Computed values

We ran r2SCAN meta-GGA on FrCu3S2 [P-3m1] and found that its mean electron mass is 0.45 electron masses.
When nickel(II) telluride (NiTe) [R-3m] (+1% strain applied along the [1-100] axis) is calculated with HSE06+D3(BJ), the lowest optical phonon at the zone centre (negative if imaginary) is 91.23 cm⁻¹.
When Al5P2Sb3 [R3m] is calculated with GAM, the energy of formation is 0.33 eV per atom.
We ran r2SCAN+rVV10 on Sc3InO [Pm-3m] and found that its density of states within about 0.2 eV of the Fermi level is 0.640 states/eV per atom, its Drude plasma energy (mean over directions) is 3.465 eV and its resistivity times mean free path, ρλ (mean over directions) is 14.76 10⁻¹⁶ Ω m².
We ran DFT (PBEsol) on KLiPdF6 [P312] and found that its theoretical smallest direct gap is 2.355 eV.
When manganese tungstate (MnWO4) [P-1] (fixed CuWO4 cell) is calculated with MACE-MPA-0 (machine-learned potential) (remark: without LO-TO splitting), the top optical phonon is 872 cm⁻¹. Experimentally, unstrained MnWO4 (P2/c) has a highest zone-centre phonon of 885 cm⁻¹ (Raman scattering).
We ran SevenNet-0 (machine-learned potential) on Fe7Pt [Im-3m] (remark: without LO-TO splitting) and found that its top optical phonon is 253 cm⁻¹.
We ran SG4 on Cd3Ge3S2Se2Te2 [Cm] and found that its energy of formation is -0.28 eV per atom.
We ran DFT (PBEsol) on bismuth dioxide (BiO2) [C2/c] (-2.4% axial strain along [100] at fixed cross-section) (remark: without LO-TO splitting) and found that its top optical phonon is 658 cm⁻¹.
We ran PET-MAD-S 1.6+D3(BJ) (machine-learned potential) on Mg5ZnO6 [Amm2] and found that its mean lattice thermal conductivity at 300 K is 30.66 W/(m K) and its mean lattice thermal conductivity at 300 K with a single isotope of each element is 31.95 W/(m K).
When Cs2AgBr [P4/mmm] (fixed Cs2AgI cell) is calculated with RS-DDH, the theoretical band gap is 1.52 eV.
We ran r2SCAN meta-GGA on Cd7S4Te3 [Imm2] and found that its volume is 29.2 Å³ per atom.
When Fr2Mn2BrCl5 [Amm2] is calculated with HSE06 hybrid DFT (remark: not the ground state), the volume is 32.0 Å³ per atom.
We ran DFT (PBEsol) on Hf2PdSi2 [Immm] (pressure: 3 GPa) (remark: without LO-TO splitting) and found that its top optical phonon is 479 cm⁻¹.
We ran HSE12s on B2 iron monosilicide (ε_biax = +2% in the (110) plane) (remark: without LO-TO splitting) and found that its top optical phonon is 359 cm⁻¹. In the lab, unstrained FeSi (cubic B20, P213) shows a highest zone-centre phonon of 454 cm⁻¹ (single crystal, 4 K, far-infrared reflectivity).
We ran HSE06 hybrid DFT on boron phosphide (BP) [P6_3/mmc] (pressure: 2 GPa) and found that its density of states within about 0.2 eV of the Fermi level is 0.199 states/eV per atom and its mean Fermi velocity is 12.11 10⁵ m/s.